Task: estimate the DFT-r2SCAN result for 1T-SnSe2.
Answer: calculated E_gap 0.8 eV
In experiments on it, the band gap is 1.0 eV (1T layered hexagonal (trigonal), optical absorption).

Q: What does DFT-HSE06 give for SnAs4Se7 in P-3m1, trigonal (+2.4% [11-20] uniaxial strain)?
A: The calculated E_gap is 0.4 eV.

Task: estimate the rVV10 result for C8H7AsO2 in P2_1, monoclinic.
Answer: calculated direct gap E_g,dir 2.371 eV

Task: estimate the PET-OMat-S (machine-learned potential) result for Ta9S8 in P1.
Answer: enthalpy of formation -0.7 eV/atom

Q: What does MS2 give for MgIn2SnO6 in P-3m1 (remark: doubtful: it includes the strain energy of another functional's geometry)?
A: The enthalpy of formation is -1.8 eV/atom.

Task: estimate the HSE12 result for InSnO3 in P-31m, trigonal (-0.8% isotropic strain within the (0001) plane).
Answer: onset energy of strong light absorption (abs. coeff. 10/μm) 3.998 eV, R at 589 nm 10.62 %, refractive index n (λ = 589 nm) 1.967, extinction coefficient at 589 nm 0.000, refractive index n (λ = 193 nm) 1.939 and extinction coefficient at 193 nm 1.012

Q: What does DFT-PBEsol give for CaLaPTe in R3m?
A: The bulk modulus B is 55 GPa.

Q: What does DFT-r2SCAN give for Ta3W2Mo in Cmmm, orthorhombic?
A: The enthalpy of formation is -0.1 eV/atom.

Q: What does DFT (LDA) give for ordered Mg0.25Hg0.75S in R3m, rhombohedral?
A: The enthalpy of formation is -0.7 eV/atom.

Q: What does DFT-r2SCAN give for HfTi3CN2 in P1, triclinic (-0.8% [100] uniaxial strain)?
A: The density of states within about 0.4 eV of the Fermi energy is 0.333 states/eV per atom, the strain energy is 0.760 meV/atom and the uniaxial stress (tension positive) is -2.664 GPa.

Task: estimate the DFT-PBEsol result for VNi8 in I4/mmm.
Answer: mean atomic volume 11 Å^3/atom

Q: What does vdW-DF2 give for La3Cu2Ge4 in C2/m, monoclinic (remark: doubtful: it includes the strain energy of another functional's geometry)?
A: The enthalpy of formation is -0.6 eV/atom.

Task: estimate the v2-sregTM result for CS2 in P4_2/mnm, tetragonal (remark: doubtful).
Answer: m_h* (harmonic average over directions) 1.210 m0

Task: estimate the TM result for As2SSe2 in R-3m, rhombohedral (-1.2% [11-20] uniaxial strain).
Answer: electron effective mass 0.15 m0

Q: What does DFT-PBEsol give for In6Se3S2 in R-3m, rhombohedral?
A: The mean atomic volume is 25 Å^3/atom.

Task: estimate the PET-OMAD-S (machine-learned potential) result for BAl6P2As5 in Imm2, orthorhombic.
Answer: G_VRH 41.42 GPa, polycrystalline Young's modulus (Hill) 105.6 GPa, Hill-averaged Poisson ratio 0.274, theoretical Vickers hardness (H_v, empirical model) 6.254 GPa, isotropic aggregate V_P 6.179 km/s and transverse elastic wave velocity in the polycrystal 3.446 km/s

Task: estimate the DFT-r2SCAN result for CdMoN2 in P6_3mc, hexagonal (-1.5% axial strain along [0001] at fixed cross-section).
Answer: ⟨d_NN⟩ 2.098 Å, minimum distance from Mo to its nearest neighbors 2.074 Å and maximum first-shell bond length around molybdenum 2.126 Å

Task: estimate the DFT-HSE06 result for ordered GeSSe0.5Te0.5 in Cm, monoclinic.
Answer: calculated E_gap 0.0 eV

Q: What does DFT-PBEsol give for ordered K0.5Na0.5TaO3 in Amm2, orthorhombic?
A: The maximum first-shell bond length around oxygen is 2.001 Å.

Task: estimate the PBEsol+DMFT result for MnV2Te4 in Cm, monoclinic.
Answer: maximum dynamically screened moment of a d shell in the paramagnetic state 3.288 μB and largest instantaneous d-electron local moment 3.478 μB

Task: estimate the DFT (LDA) result for Ta3Os in Pm-3n, cubic (+1.5% [110] uniaxial strain).
Answer: density of states within about 0.2 eV of the Fermi energy 0.597 states/eV per atom

Task: estimate the DFT-r2SCAN result for Zr2MnSi2 in C2/m, monoclinic.
Answer: mean atomic volume 16 Å^3/atom

Task: estimate the DFT-HSE06 result for Mg3La3NiPd2 in P-62m, hexagonal (remark: doubtful: it includes the strain energy of another functional's geometry).
Answer: enthalpy of formation -0.6 eV/atom

Task: estimate the DFT-HSE06 result for Ag3Zn6Ga2BO12 in I222 (+1.5% biaxial strain in the (010) plane).
Answer: calculated direct gap E_g,dir 1.692 eV

Q: What does DFT-PBEsol give for CsCr5Se8 in C2/m, monoclinic (P = 1.5 GPa)?
A: The mean atomic volume is 21 Å^3/atom.

Task: estimate the rev-vdW-DF2 result for In4Ga2Se5S in P3m1, trigonal (-2.4% [1-100] uniaxial strain).
Answer: electron effective mass 0.08 m0

Q: What does PET-OMat-S (machine-learned potential) give for MgIrSn2 in Cmcm?
A: The mean atomic volume is 21 Å^3/atom.

Task: estimate the DFT-r2SCAN result for YScC3N6 in Cm, monoclinic.
Answer: calculated direct gap E_g,dir 2.581 eV

Q: What does SevenNet-l3i5+D3(BJ) (machine-learned potential) give for C2N2S3 in Pnma, orthorhombic (remark: doubtful: it relaxed to a cell whose proportions differ from the given one's by over 8%)?
A: The G_VRH is 5.23 GPa, the polycrystalline Young's modulus (Hill) is 13.28 GPa and the Hill-averaged Poisson ratio is 0.269.

Task: estimate the rVV10 result for C10H10O4S2 in P-1 (at 6 GPa).
Answer: mean atomic volume 8 Å^3/atom
As measured, C10H10O4S2 (P-1) at ambient pressure has a volume of 10.29 Å³/atom (296 K, diffraction).

Task: estimate the DFT-PBEsol result for Hg3Zn3Se4Te2 in P3m1, trigonal (-1.5% [0001] uniaxial strain).
Answer: strain energy 1.453 meV/atom and uniaxial stress (tension positive) -1.076 GPa

Q: What does DFT-HSE06 give for Hf3GaN2 in Immm, orthorhombic (remark: doubtful: it includes the strain energy of another functional's geometry)?
A: The enthalpy of formation is -1.1 eV/atom.